wurtzite AlSb was studied in LDA, where its formation energy equals -0.19 eV/atom. In the lab, AlSb (F-43m) shows a formation enthalpy of -50.4 kJ/mol (298 K, tabulated standard enthalpy).
Within PBEsol, LaRu$_{2}$P$_{2}$ in I4/mmm (lattice fixed to that of LaNi$_{2}$P$_{2}$) is found to have a D(E) averaged from about 0.2 eV below to about 0.2 eV above E$_{F}$ of 0.449 states/eV per atom, a Drude ħω_p (rms average over x, y and z) of 4.220 eV, an intraband plasma frequency ω$_{p}$ (E ∥ ab) of 3.620 eV, a ħω_p,c of 5.218 eV, a ⟨ρλ⟩ (orientational average) of 14.24 10⁻¹⁶ Ω m² and a ρλ perpendicular to the c-axis of 17.47 10⁻¹⁶ Ω m².
Li5TaO5 in C2/m was studied in PBEsol (remark: doubtful), where its electron effective mass equals 0.95 m_e.
Within vdW-DF-cx, TaVN$_{2}$ in Pmm2 is found to have a calculated band gap E$_{g}$ of 0.00 eV.
Within PBE+D3(BJ), TiSnNbS$_{6}$ in P3m1 (under uniaxial strain of +2% in the [11$\bar{2}$0] direction) is found to have a D(E) averaged from about 0.2 eV below to about 0.2 eV above E$_{F}$ of 0.309 states/eV per atom, a strain-induced change in total energy of 3.141 meV/atom and a σ$_{uniaxial}$ (tensile > 0) of 2.636 GPa.
GeF$_{2}$ in P2$_{1}$2$_{1}$2$_{1}$ was studied in rev-vdW-DF2, where its V/N equals 15.7 Å³/atom. Measurements on it find a volume of 16.73 Å³/atom (diffraction).
HfC in P6$_{3}$mc (initial space group P63mc, form 1) was studied in PBE, where its lattice constant a equals 3.664 Å, its cell parameter along the c axis equals 10.82 Å, its calculated density equals 10.06 g/cm3, its mean nearest-neighbour distance equals 2.160 Å and its closest interatomic contact involving hafnium equals 2.137 Å. As measured, HfC (Fm-3m) has a density of 12.65 g/cm³ (ceramic).
Within revPBE, a sheet of FeBi$_{2}$Se$_{4}$ (in-plane ε$_{xx}$ = ε$_{yy}$ = +6%) is found to have a net magnetization of 0.57 μ_B/atom.
Within PET-MAD-S 1.6 (machine-learned potential), AuZn$_{2}$ in I4/mmm is found to have a V/N of 15.3 Å³/atom.
Mg$_{2}$CdCl$_{6}$ in C2/m was studied in PBE+D3(BJ) (remark: without LO-TO splitting), where its highest optical phonon frequency at Γ equals 348 cm-1.
Within LDA, face-centered cubic Zr is found to have a V/N of 21.6 Å³/atom. Experiment gives Zr (Im-3m) a volume of 23.72 Å³/atom (diffraction).
ordered Ga$_{0.4}$Al$_{0.6}$Sb$_{0.4}$As$_{0.6}$ in R3m was studied in revPBE, where its formation energy equals -0.32 eV/atom.
NbCoPb in F$\bar{4}$3m (+1.5% (110) biaxial strain) was studied in GW (G0W0@PBE), where its calculated band gap E$_{g}$ equals 0.86 eV.
Ge4SeTe3 in C2/m (at 8 GPa) was studied in r²SCAN, where its largest Se–ligand distance in the first coordination shell equals 2.757 Å and its relative volume change equals -11.02 %.
Within PBEsol, Mn$_{2}$Ni in P4/nmm is found to have a V/N of 10.4 Å³/atom.
SrLaFe$_{2}$O$_{6}$ in P4/mmm (under uniaxial strain of +2% in the [001] direction) was studied in PBEsol, where its net magnetization equals 0.63 μ_B/atom.
alpha-quartz SiO$_{2}$ in P3$_{2}$21 (-1.5% (0001) biaxial strain) was studied in PBEsol (remark: without LO-TO splitting), where its highest optical phonon frequency at Γ equals 1137 cm-1. When unstrained SiO2 (P3221) is measured, the highest zone-centre phonon is 1157 cm⁻¹ (1.5 K, infrared reflectivity fit).
Within HSE06, BaSc$_{2}$TiO$_{6}$ in R32 is found to have a calculated minimum direct energy gap of 3.493 eV.
L12 Pt3Ga in Pm-3m was studied in BLYP, where its mean carrier speed at the Fermi energy equals 3.199 10⁵ m/s, its Voigt–Reuss–Hill shear modulus equals 51.52 GPa, its Young's modulus (Voigt–Reuss–Hill average) equals 140.5 GPa, its elastic modulus C$_{11}$ equals 222.4 GPa, its elastic modulus C$_{12}$ equals 145.7 GPa and its elastic modulus C$_{44}$ equals 62.78 GPa.
LiMnAs in P4/nmm was studied in SevenNet-l3i5 (machine-learned potential), where its V/N equals 15.6 Å³/atom. Experiment gives it a volume of 18.72 Å³/atom (diffraction).
Within PBE, GeSnC in P3m1 is found to have a D(E) averaged from about 0.2 eV below to about 0.2 eV above E$_{F}$ of 0.373 states/eV per atom.
MgZnSc4O8 in F-43m was studied in SevenNet-0+D3(BJ) (machine-learned potential), where its bulk modulus B$_{0}$ equals 146 GPa.
Within PBEsol, ordered SnS$_{0.75}$Te$_{0.25}$ in R$\bar{3}$m is found to have a V/N of 25.4 Å³/atom.
Within PBE+U, GdCo$_{9}$Ge$_{2}$ in I4$_{1}$/amd is found to have a formation energy of -0.15 eV/atom.
Within PBEsol, ZrRuN$_{2}$ in R$\bar{3}$m (+1.2% shear deformation between [0001] and [1$\bar{1}$00]) (remark: without LO-TO splitting) is found to have a highest optical phonon frequency at Γ of 612 cm-1.
Within LDA, spinel LiV$_{2}$O$_{4}$ ([001] axis strained by -4.5%, remaining dimensions unchanged) is found to have a net magnetization of 0.28 μ_B/atom.
A sheet of Ga3Se2S was studied in PBE (remark: doubtful), where its valence band maximum below the vacuum level equals 5.86 eV.
Within LDA, MgMnSeTe in Pm is found to have a net magnetization of 0.00 μ_B/atom.
ZrVN$_{2}$ in P4/mmm (under uniaxial strain of +2.25% in the [110] direction) was studied in PBE, where its calculated band gap E$_{g}$ equals 0.00 eV.
GeY$_{2}$S$_{4}$ in I$\bar{4}$m2 was studied in PBE, where its lattice constant a equals 5.502 Å, its cell parameter along the c axis equals 11.00 Å, its calculated density equals 3.778 g/cm3, its mean nearest-neighbour distance equals 2.715 Å, its shortest S–neighbor distance in the first coordination shell equals 2.707 Å and its largest S–ligand distance in the first coordination shell equals 2.788 Å.
h-BN was studied in GFN1-xTB (tight binding), where its electron effective mass equals 0.71 m_e.
Within PBE, PdNi$_{2}$ in I4/mmm (ferromagnetic (110) sheets with alternating magnetization) (remark: doubtful) is found to have a D(E) averaged from about 0.4 eV below to about 0.4 eV above E$_{F}$ of 1.935 states/eV per atom.